Computed values

r2SCAN gives Ag1 O6 Ta1 W1 in P-31c a formation energy of -2.20 eV per atom. r²SCAN+U gives Fe2 Ge1 O5 in Cmcm an effective mass of electrons of 9.40 m₀. r2SCAN predicts that N1 S1 Zr6 in R32 has an average imaginary part of the interband relative permittivity (800–2500 nm) of 36. r2SCAN gives Au5 Ga1 Mg2 in I4/mmm an avg. Bader charge (Mg) of 1.64 e, an avg. Bader charge (Au) of -0.72 e and an avg. Bader charge (Ga) of 0.31 e. r2SCAN predicts that Ag3 Ca3 Sn1 in C2/m has an atomic volume of 26.5 Å3/atom. r2SCAN predicts that SrCu2Al3 in Cmcm has an average imaginary part of the interband relative permittivity (800–2500 nm) of 29. r2SCAN predicts that Ag1 Ca2 Zn1 in P21/m has a product of resistivity and electron mean free path along the least favourable axis of 19.6 ×10⁻¹⁶ Ω m². r²SCAN+rVV10 gives C14H16N2 in P21/c an energy separation between the two highest valence bands of 0.00 eV. r²SCAN+rVV10 gives Ca1 In1 La2 O1 in P4/mmm an ε″ (interband, 3 eV) of 8.0 and an ε″ (interband, 5 eV) of 7.6. r²SCAN+rVV10 gives rhombohedral Po an atomic volume of 36.4 Å3/atom. Measurements on it find a volume of 36.61 Å³/atom (diffraction). r2SCAN gives Eu1 Os1 P2 Ru1 in I-4m2 an average imaginary part of the interband relative permittivity (800–2500 nm) of 21. r²SCAN+rVV10 gives ordered Cd0.5Zn0.5Te in R3m an average QTAIM atomic volume of Cd of 23.8 Å^3, an average QTAIM atomic volume of Zn of 17.6 Å^3 and an average QTAIM atomic volume of Te of 41.9 Å^3. r2SCAN gives CrCmOS2 in C2/m an effective mass of electrons of 2.00 m₀. r2SCAN predicts that Rh4 Sc11 in Fm-3m has a dNN(Sc–Rh) of 2.63 Å. r²SCAN+rVV10 predicts that Ge3 Na1 Sb1 Te5 in R3m has a principal component of the electric field gradient at the sodium site of -0.21 ×10²¹ V/m², a ηQ(Na) of 0.00, a Na quadrupolar coupling constant CQ (absolute value) of 0.538 MHz, a highest NQR transition frequency for Na of 0.269 MHz, a principal component of the electric field gradient at the antimony site of 3.26 ×10²¹ V/m² and a ηQ(Sb) of 0.00. r2SCAN gives Co1 N1 Zr3 in Cmcm an elastic stiffness constant C11 of 299 GPa, an elastic stiffness constant C12 of 97.1 GPa, an elastic stiffness constant C13 of 93.0 GPa, an elastic stiffness constant C22 of 263 GPa, an elastic stiffness constant C23 of 101 GPa and an elastic stiffness constant C33 of 287 GPa.